First-principles data

HSE06 run on orthorhombic Ba2SrTi3O9 (Cmm2, orthorhombic), V_O^{0} (site 2 of 4), cell size N_atoms = 30 (remark: doubtful: the moment doesn't fit the electron count, so bands are partly filled on this k-mesh) finished: calculated widest gap in the density of states around EF = 2.635 eV, calculated gap between the highest occupied and lowest unoccupied levels = 0.000 eV, net spin magnetic moment per cell = 1.25 Bohr magnetons, maximum spin magnetic moment on a single atom = 0.159 Bohr magnetons
HSE06 run on orthorhombic Zn2MnPN4 (Fmm2, orthorhombic), In_Zn, 1 of 8 replaced finished: calculated widest gap in the density of states around EF = 1.551 eV, calculated gap between the highest occupied and lowest unoccupied levels = 0.000 eV
r2SCAN run on tetragonal Cs2CuAuCl2Br4 (I4/mmm, tetragonal), V_Br^{0}, cell size N_atoms = 30 finished: calculated widest gap in the density of states around EF = 1.886 eV, calculated gap between the highest occupied and lowest unoccupied levels = 0.461 eV
r2SCAN run on orthorhombic In3Ga2P2As3 (Imm2, orthorhombic), Sn_Ga (next to 4 As), 1 of 6 replaced finished: calculated widest gap in the density of states around EF = 0.448 eV, calculated gap between the highest occupied and lowest unoccupied levels = 0.000 eV
HSE06 run on perovskite potassium trifluoronickelate, In_Ni, 1 of 6 replaced (remark: doubtful: the moment doesn't fit the electron count, so bands are partly filled on this k-mesh) finished: calculated widest gap in the density of states around EF = 4.298 eV, calculated gap between the highest occupied and lowest unoccupied levels = 0.000 eV, net spin magnetic moment per cell = 1.5 Bohr magnetons, maximum spin magnetic moment on a single atom = 1.768 Bohr magnetons; vs experiment: undoped KNiF3 (cubic perovskite, Pm-3m): band gap = 6.2 eV (approximate value)
HSE06 run on monoclinic In2Al2PSb3 (Pm, monoclinic), Al_P^{0}, cell size N_atoms = 32 finished: calculated widest gap in the density of states around EF = 0.460 eV, calculated gap between the highest occupied and lowest unoccupied levels = 0.000 eV
AM05 run on K5HBr4 (I4/mmm), Rb substituting for K (next to 6 Br), 1 in 15 finished: calculated widest gap in the density of states around EF = 3.195 eV, calculated gap between the highest occupied and lowest unoccupied levels = 3.195 eV
LDA run on rhombohedral In3Ga4AlN8 (R3m, rhombohedral) finished: calculated widest gap in the density of states around EF = 0.281 eV, calculated gap between the highest occupied and lowest unoccupied levels = 0.281 eV
HSE06 run on Ag2HfCl6, Zn_Ag in a sheet, 1 of 8 replaced finished: calculated widest gap in the density of states around EF = 3.229 eV, net spin magnetic moment per cell = 1 Bohr magnetons, maximum spin magnetic moment on a single atom = 0.174 Bohr magnetons
r²SCAN+D3(BJ) run on tetragonal Hf2ZrTiO8 (P-42m, tetragonal), F_i^{0}, cell size N_atoms = 24 finished: calculated widest gap in the density of states around EF = 3.756 eV, calculated gap between the highest occupied and lowest unoccupied levels = 0.000 eV
r2SCAN run on rhombohedral Na2Li2CaBi2 (R-3m, rhombohedral), La_Ca, La doping level: 14.3% finished: calculated widest gap in the density of states around EF = 0.922 eV, calculated gap between the highest occupied and lowest unoccupied levels = 0.000 eV
HSE06 run on YCuSe2 (P21/c), Sc substituting for Y, 1 in 8 finished: calculated widest gap in the density of states around EF = 1.824 eV, calculated gap between the highest occupied and lowest unoccupied levels = 1.824 eV
r²SCAN+D4 run on monoclinic MgCdSe2 (Cm, monoclinic), Br_Se (site 5 of 6), 1 of 18 replaced finished: calculated widest gap in the density of states around EF = 2.003 eV, calculated gap between the highest occupied and lowest unoccupied levels = 0.000 eV
DD-RSH-CAM run on monoclinic GdBiO3 (Cm, monoclinic), V_O^{0} (site 4 of 4), cell size N_atoms = 30 finished: calculated widest gap in the density of states around EF = 2.334 eV, calculated gap between the highest occupied and lowest unoccupied levels = 2.226 eV, net spin magnetic moment per cell = 42 Bohr magnetons, maximum spin magnetic moment on a single atom = 6.982 Bohr magnetons; vs experiment: undoped GdBiO3 (fluorite-type cubic, Fm-3m): band gap = 2.25 eV (powder, UV-Vis diffuse reflectance)
PBEsol run on Ga3Al19In2Sb24 (P31m), close pair finished: calculated widest gap in the density of states around EF = 0.364 eV, calculated gap between the highest occupied and lowest unoccupied levels = 0.364 eV
HSE06 run on cubic ReSTe (F-43m, cubic), Cd_Re, 1 of 16 replaced finished: calculated widest gap in the density of states around EF = 0.215 eV, calculated gap between the highest occupied and lowest unoccupied levels = 0.000 eV
DSH+SOC run on beta-zinc diphosphide (P2_1/c, monoclinic), Ga_P (site 3 of 4), 1 of 16 replaced finished: calculated widest gap in the density of states around EF = 0.908 eV, calculated gap between the highest occupied and lowest unoccupied levels = 0.908 eV; vs experiment: undoped ZnP2 (P21/c): band gap = 1.6 eV (a direct gap, at an unstated temperature, from exciton absorption spectra)
SCAN0 run on SrBiO3 (R3) finished: calculated widest gap in the density of states around EF = 3.751 eV, calculated gap between the highest occupied and lowest unoccupied levels = 3.751 eV
HSE06 run on rhombohedral Na2CdMnCl6 (R3, rhombohedral), Mn_i^{0}, cell size N_atoms = 30 finished: calculated widest gap in the density of states around EF = 1.663 eV, calculated gap between the highest occupied and lowest unoccupied levels = 1.663 eV, net spin magnetic moment per cell = 20 Bohr magnetons, maximum spin magnetic moment on a single atom = 4.575 Bohr magnetons
PBEsol+D3(BJ) run on Ag2HgBr2I2 (P2), neutral Ag vacancy (site 1 of 2), 28-atom cell finished: calculated widest gap in the density of states around EF = 1.312 eV, calculated gap between the highest occupied and lowest unoccupied levels = 0.000 eV
HSE06 run on alpha-quartz germanium oxide, Se_O, Se doping level: 4.17% finished: calculated widest gap in the density of states around EF = 3.411 eV, calculated gap between the highest occupied and lowest unoccupied levels = 3.411 eV; vs experiment: undoped GeO2 (hexagonal, quartz type, P3121): band gap = 6.6 eV
r2SCAN run on rhombohedral cadmium carbodiimide (R-3m, rhombohedral), As_Cd, 1 of 8 replaced (remark: doubtful: the moment doesn't fit the electron count, so bands are partly filled on this k-mesh) finished: calculated widest gap in the density of states around EF = 1.880 eV, calculated gap between the highest occupied and lowest unoccupied levels = 0.000 eV
HSE06 run on ilmenite-type calcium metastannate finished: calculated widest gap in the density of states around EF = 4.859 eV, calculated gap between the highest occupied and lowest unoccupied levels = 4.859 eV; vs experiment: band gap = 4.4 eV (powder, optical absorption)
HSE06 run on monoclinic CdZn5Se4Te2 (Cm, monoclinic) finished: calculated widest gap in the density of states around EF = 1.585 eV, calculated gap between the highest occupied and lowest unoccupied levels = 1.585 eV
HSE06 run on triclinic Cs2GeSe4 (P-1, triclinic), V_Cs^{0} (site 2 of 2), cell size N_atoms = 28 finished: calculated widest gap in the density of states around EF = 2.511 eV, calculated gap between the highest occupied and lowest unoccupied levels = 0.000 eV
DD-PBE0 run on tetragonal Cs2PdH4 (P4_2/mnm, tetragonal), H_i^{0}, cell size N_atoms = 28 finished: calculated widest gap in the density of states around EF = 3.334 eV, calculated gap between the highest occupied and lowest unoccupied levels = 3.334 eV, net spin magnetic moment per cell = 1 Bohr magnetons, maximum spin magnetic moment on a single atom = 0.364 Bohr magnetons
MS1 run on LiP (P21/c) finished: calculated widest gap in the density of states around EF = 1.388 eV, calculated gap between the highest occupied and lowest unoccupied levels = 1.388 eV
TM run on monoclinic CaFeSbO5 (C2/c, monoclinic), Cd_Fe, 1 of 4 replaced finished: calculated widest gap in the density of states around EF = 0.771 eV, calculated gap between the highest occupied and lowest unoccupied levels = 0.771 eV
HSE06 run on monoclinic sulfuric anhydride (P2_1/c, monoclinic), Fe_S, 1 of 8 replaced (remark: doubtful) finished: calculated widest gap in the density of states around EF = 2.961 eV
LDA run on trigonal SnGe2Se2Te (P3m1, trigonal), Ga_Ge (site 2 of 4), 1 of 12 replaced (remark: doubtful: the k-points may have missed a band edge, or a crossing of bands) finished: calculated widest gap in the density of states around EF = 0.315 eV
r²SCAN+D4 run on Hg2Zn5Se2Te5 (P1), neutral Te-on-Se antisite (next to 4 Zn), 28-atom cell finished: calculated widest gap in the density of states around EF = 0.854 eV, calculated gap between the highest occupied and lowest unoccupied levels = 0.854 eV
r2SCAN run on triclinic CdZn7SeTe7 (P1, triclinic) finished: calculated widest gap in the density of states around EF = 1.395 eV, calculated gap between the highest occupied and lowest unoccupied levels = 1.395 eV